First-principles data

| crystal | space group | system | functional | remark | result | expt. |
|---|---|---|---|---|---|---|
| SiO2 (silicon dioxide) | Cc, No. 9 | +1.5% shear, axes [010] and [001] | GLLB-SC | - | conduction-band effective mass 0.60 m0 | SiO2 (amorphous): electron mass = 0.5 m_e (film, tunnelling effective mass, thermally grown thin oxide, Fowler-Nordheim tunnelling) |
| GeHf2 | I4/mcm, No. 140 | -1.6% biaxial strain parallel to (110) | HISS+SOC | - | calculated E_gap 0.00 eV | unstrained GeHf2 (I4/mcm): band gap = 0 eV (metallic, no gap) |
| V2Al | Fmmm | - | DFT (r2SCAN) | - | aggregate compressional wave velocity V_P 7.242 km s⁻¹; shear sound speed (polycrystalline) 3.889 km s⁻¹; elastic Debye temperature θ_D 538.8 K | - |
| ordered Hg0.125Cd0.375Zn0.5Te | R3m, No. 160 | - | MACE-MPA-0 (machine-learned potential) | - | mean atomic volume 33.3 Å³ per atom | - |
| Br4Cs2I2S | I4/mmm, No. 139 | - | WC | - | calculated E_gap 1.14 eV | - |
| CO2-III | Cmce | at 8 GPa | HSE06+D3 | doubtful: two programs disagree under rVV10 | calculated E_gap 8.21 eV | - |
| GeHfS4 | I4_1/a, No. 88 | - | DFT (r2SCAN) | - | E_f -0.93 eV per atom | - |
| La4O12Ti3 | R-3, No. 148 | - | DFT (r2SCAN) | - | cell length a 5.566 angstrom; c lattice constant 26.20 angstrom; density 6.317 g cm⁻³; average nearest-neighbor distance 2.024 angstrom; shortest La nearest-neighbour distance 2.425 angstrom; longest La bond length in the first coordination shell 2.815 angstrom | a = 5.561, c = 26.24 Å (diffraction) |